DFT results

| Formula | Symmetry | System | measured | Functional | Result |
|---|---|---|---|---|---|
| BiInS3 | Pnma | (001) surface, 6.5 Å film | BiInS3 (Pnma): band gap = 1.3 eV (film, 500 nm, optical absorption) | HISS | calculated band gap Eg 3.03 eV |
| Sc6InAl5 | C2/m, no. 12 | Si_Al center (site 3 of 3), sublattice concentration 1/10 | - | r2SCAN | substitution energy 0.12 eV |
| BaTiPt | P4/nmm, no. 129 | Au_Pt center, sublattice concentration 1/8 | - | r2SCAN | near-Fermi-level density of states (DOS, window half-width ≈ 0.4 eV) 1.080 states/eV per atom |
| RhPt2Bi4 | - | (001) thin film, ≈12-Å-thick layer with the outermost Bi substituted by Sb, indices in the ordered crystal's lattice basis | - | HISS+SOC | workfunction 4.76 eV |